Simulation summary

InBiSb2Te6 (No. 160) by r²SCAN+D3(BJ) → volume per atom 32.9 Å^3/atom
ilmenite-type NiMnO3, +4.5% uniaxial strain along [1-100], other dimensions held by PBE (remark: not the ground state) → net magnetization 1.00 Bohr magnetons per atom [experimental value: unstrained NiMnO3 (R-3): saturation moment per atom 0.152 μB (0 K)]
monoclinic AlNbO4 (C2/m), +4.5% biaxial strain in the (100) plane by HSE06@PBE → calculated E_g^dir 5.521 eV
Al2CuTa (No. 139), +2.25% shear strain between [100] and [001] by PBE → density of states within about 0.2 eV of the Fermi energy 1.103 states/eV per atom, average electron speed at the Fermi level 2.741 10⁵ m/s, strain energy per atom 1.661 meV atom⁻¹, shear stress component 1.520 GPa
PbZrO3 (I4/mcm) by PBE → theoretical density 7.966 g/cm³, nearest-neighbor distance averaged over all atoms 2.223 Å, a-axis length 5.851 Å, cell length c 8.437 Å, Pb-site bond length averaged over the 12 nearest neighbours 2.956 Å [experimental value: PbZrO3 (Pbam): density 8.3 g/cm³]
Zn5MgS4Te2 (No. 156), +3% biaxial strain in the (0001) plane by PBEsol → directionally averaged hole effective mass (harmonic mean) 0.363 m₀, strain energy per atom 13.54 meV atom⁻¹, mean in-plane stress (negative in compression) 3.175 GPa
zinc-blende indium phosphide (No. 216), -1% biaxial strain in the (001) plane by PBEsol+D3(BJ) → volume per atom 24.9 Å^3/atom [experimental value: unstrained InP (F-43m): volume 25.41 Å³/atom (diffraction)]
Ga8As7P (No. 156), -2.4% biaxial strain in the (0001) plane by r2SCAN → volume per atom 21.5 Å^3/atom
CdF2 (cadmium fluoride) (No. 136) by PBE+U → volume per atom 16.1 Å^3/atom [experimental value: CdF2 (Fm-3m): volume 13.03 Å³/atom (diffraction)]
SnGeSb4Te8 (No. 10), +1.5% uniaxial strain along [100], other dimensions held by HSE06@PBE → calculated band gap 0.35 eV
β-cristobalite silica (No. 227), +2.4% uniaxial strain along [111], other dimensions held by PET-OMAD-S+D3(BJ) (machine-learned potential) → strain energy per atom 7.536 meV atom⁻¹, uniaxial stress σ (positive in tension) 5.844 GPa
Ta2SrBaO6 (No. 44), on the lattice of BaSrRu2O6 by PW91 → density of states within about 0.2 eV of the Fermi energy 0.199 states/eV per atom